Calculated properties

## MgZn4S4Se [R3m], -0.75% biaxial strain in the (10-10) plane
DFT-PBEsol results
hole mass (harmonic mean over directions): 0.400 m_e
energy relative to the unstrained cell: 1.004 meV/atom
mean in-plane stress, positive in tension: -0.926 GPa

## NaGaI4, 2D slab, at the lattice parameters of NaAlI4
DFT-PBEsol results
calculated smallest direct gap: 1.065 eV

## Ru2Ni [P-3m1]
MACE-MPA-0 (machine-learned potential) results
lowest optical phonon at the zone centre (negative if imaginary): 101.6 cm⁻¹

## CsAsF6 [R-3]
DFT-PBEsol results
remark: doubtful; without LO-TO splitting
top optical phonon: 628 cm⁻¹

## CuAu-ordered CuInTe2
DFT-PBE results
remark: doubtful: it includes the strain energy of another functional's geometry
energy relative to the I-42d structure: 2.78 meV/atom

## RuSi2 [Fm-3m], at the lattice parameters of NiSi2
LDA+SOC results
density of states at the Fermi level: 0.692 states/eV per atom
mean Fermi velocity: 5.644 10⁵ m/s

## SnCdSe2 [P3m1], at the lattice parameters of PbCdSe2
DFT-PBE results
mean distance to the nearest neighbour: 2.760 Å
mean distance from the Sn site to its 4 nearest neighbours: 2.972 Å

## In2O3 [C2/m], -2% biaxial strain in the (100) plane
DFT-PBEsol results
volume: 13 Å³ per atom
experiment: unstrained In2O3 (R-3c): volume = 12.61 Å³/atom (diffraction)